Calculated properties

formula & space group & functional & remark & formation energy [eV per atom] & experiment \\
\hline
Na6GeSe & P-6m2 & PBEsol & - & -0.35 & - \\
WAsBr & P-6m2 & PBE+D3(BJ) & - & 0.17 & - \\
CsKAgScCl6 & F-43m & PET-OMAD-S (machine-learned potential) & - & -1.80 & - \\
In2Al2PAs3 & R3m & LDA & - & -0.32 & - \\
InGe & P63/mmc & PET-MAD-S 1.6 (machine-learned potential) & - & 0.26 & - \\
Pb3Sn2S5 & C2/m & PBEsol & - & -0.52 & - \\
HgZnSiSe4 & I-4 & PBE & - & -0.44 & - \\
In2PSb & P4/mmm & SevenNet-0 (machine-learned potential) & - & 0.08 & - \\
Pb4Al2TaNbO12 & I4/mmm & r2SCAN+rVV10 & - & -2.45 & - \\
CuSbS2 (copper antimony disulphide) & R-3m & PBEsol & - & -0.16 & CuSbS2 (Pnma): formation enthalpy -127 kJ/mol (at 298 K, by electromotive force measurements) \\
MnFe7B4 & Cmm2 & MACE-MPA-0 (machine-learned potential) & - & -0.31 & - \\
InGa4P5 & R3m & r2SCAN & doubtful: it includes the strain energy of another functional's geometry & -0.46 & - \\
YSc2N3 & Immm & PET-OMat-S (machine-learned potential) & - & -1.86 & - \\
Ba3In2O3Se3 & Imm2 & PBE+D3 & - & -1.74 & - \\
ScCd4 & I4/m & r2SCAN & doubtful: it includes the strain energy of another functional's geometry & -0.10 & - \\
SrCaAsBr & P4/mmm & PBE & - & -1.48 & - \\
HgGeSb2Te5 & P3m1 & LDA & - & -0.10 & - \\
Sc2CuSiN4 & P-6m2 & PBE & - & -0.69 & - \\
Pb2TiSnO6 & P4/mmm & PBE & doubtful: it includes the strain energy of another functional's geometry & -1.74 & - \\
InGa3As4 & P3m1 & PET-MAD-S 1.6 (machine-learned potential) & - & -0.39 & - \\
WMo3Se5Te3 & P3m1 & rVV10 & - & -0.37 & - \\
Ga5PAs4 & R3m & SevenNet-0+D3(BJ) (machine-learned potential) & - & -0.33 & - \\
HgZn3Te4 & P3m1 & PBEsol & - & -0.31 & - \\
InBN2 & P3m1 & rev-vdW-DF2 & - & 0.45 & - \\
CdRuPBi & R3m & r2SCAN & doubtful: it includes the strain energy of another functional's geometry & 0.06 & - \\
Ca2ZrVS6 & P-3m1 & SevenNet-l3i5 (machine-learned potential) & - & -1.34 & - \\
AgCu2Al & F-43m & PBE & - & -0.06 & - \\
Sn4STe7 & P3m1 & SCAN & doubtful: it includes the strain energy of another functional's geometry & 0.00 & - \\
LiMg2Zn & Fm-3m & PBE & - & -0.14 & - \\
AgScOSe & Pmm2 & MACE-MPA-0 (machine-learned potential) & doubtful: it includes the strain energy of another functional's geometry & -1.34 & - \\
HfLiGa & P-6m2 & PET-OMAD-S (machine-learned potential) & - & -0.22 & - \\
SrCaHf2O6 & Fm-3m & rSCAN & doubtful: it includes the strain energy of another functional's geometry & -3.66 & - \\